First-principles data

formula	symmetry	case	functional	calculated band gap [eV]	measured
MgAlSi	P4/nmm, No. 129	fixed NaAlSi cell	GGA-PBEsol	0.00	-
lithium nitrate	R-3c, No. 167	biaxially strained by +2.4% in the (0001) plane, cell otherwise fixed	HSE06@PBE	5.25	-
fluorite-type tin dioxide	Fm-3m, No. 225	-	HSE	1.54	SnO2 (P42/mnm): band gap = 3.6 eV (n-type)
cubic boron arsenide	F-43m, No. 216	+2.4% (111) biaxial strain	GW (G0W0@PBEsol)	1.63	unstrained BAs (cubic (zinc blende), F-43m): band gap = 1.82 eV (single crystal, 300 K, UV-visible absorption)
fluorite-type mercuric fluoride	-	under 6 GPa pressure	TPSS	1.11	-
YPb3	Pm-3m, No. 221	-	r²SCAN	0.00	band gap = 0 eV (L1_2, a metal, no gap)
ordered Sc0.5In0.5N	R3m, No. 160	under 2.5 GPa pressure	r2SCAN+rVV10	1.64	-
rock-salt PbSe	Fm-3m	-	GGA-PBE	0.26	band gap = 0.27 eV (powder, diffuse reflectance)
hexagonal molybdenum phosphide	-	+3% (10-10) biaxial strain	GGA-PBE	0.00	unstrained MoP (P-6m2): band gap = 0 eV (a metal, no gap)
antiperovskite Ti3InC	Pm-3m, No. 221	-	WC	0.00	-
B1 magnesium selenide	-	under 6 GPa pressure	GGA-PBEsol	1.89	MgSe (zinc blende, F-43m) at ambient pressure: band gap = 4.05 eV (300 K)
WAs2	C2/m	-	WC	0.00	-
Nb3Ag	Pm-3m, No. 221	fixed W3Ag cell	PW91	0.00	unstrained Nb3Ag (phase not stated): band gap = 0 eV (a metal, no gap)
AlBN2	P-4m2	-	GW (G0W0@PBEsol)	4.54	-
cubic potassium antimonide	Fm-3m, No. 225	-	GGA-PBEsol	0.89	band gap = 1.4 eV (cubic, p-type photocathode)
wurtzite ZnS	P63mc	+2.4% uniaxial strain along [0001]	GLLB-SC	3.63	unstrained ZnS (2H, P63mc): band gap = 3.89 eV
hexagonal gallium nitride	-	[0001] axis strained uniaxially by -1%	AM05	1.97	unstrained GaN (2H, P63mc): band gap = 3.4 eV
zincblende indium phosphide	F-43m, No. 216	uniaxial [001] strain of +3%, laterally clamped	GW (G0W0@LDA)	1.03	unstrained InP (zinc blende, F-43m): band gap = 1.34 eV (300 K)
perovskite potassium tantalate	-	under 20 GPa pressure	HSE06@PBE	4.09	KTaO3 (Pm-3m) at ambient pressure: band gap = 3.6 eV (powder, diffuse reflectance absorption spectroscopy)
HfRu	Pm-3m, No. 221	fixed TiRu cell	GGA-PBEsol	0.00	-
Ti2NbCN2	I4mm, No. 107	fixed Hf2NbCN2 cell	DFT-LDA	0.00	-
bcc lithium	-	-3% (001) biaxial strain	optB88-vdW	0.00	unstrained Li (bcc, Im-3m): band gap = 0 eV (a metal, no gap)
β-silicon carbide	-	-	GW (G0W0@PBE)	2.22	band gap = 2.39 eV (3C)
Hf2TaNbC4	P4/mmm, No. 123	-	GGA-PBEsol	0.00	-
rocksalt strontium oxide	Fm-3m, No. 225	-	GLLB-SC	6.95	band gap = 5.8 eV
rubidium hexachloroplumbate	Fm-3m, No. 225	-	r²SCAN	1.56	-
GaBAs2	P-4m2, No. 115	biaxially strained by +2% in the (001) plane, cell otherwise fixed	PBEsol0	1.75	-
MgZnO2	P-4m2	-	HSE06@PBE	3.74	Mg0.5Zn0.5O (alloy): band gap = 4.5 eV (film, metastable solid solution)
ScAlN2	P3m1	-	GGA-PBE	3.32	-
HfSnO4	I41/amd, No. 141	-	r²SCAN	3.10	-
LiPt7	Fm-3m, No. 225	-	PBE+SOC	0.00	-
fcc silver	-	-1.5% (001) biaxial strain	SCC-DFTB (tight binding)	0.00	unstrained Ag (Fm-3m): band gap = 0 eV (a metal, no gap)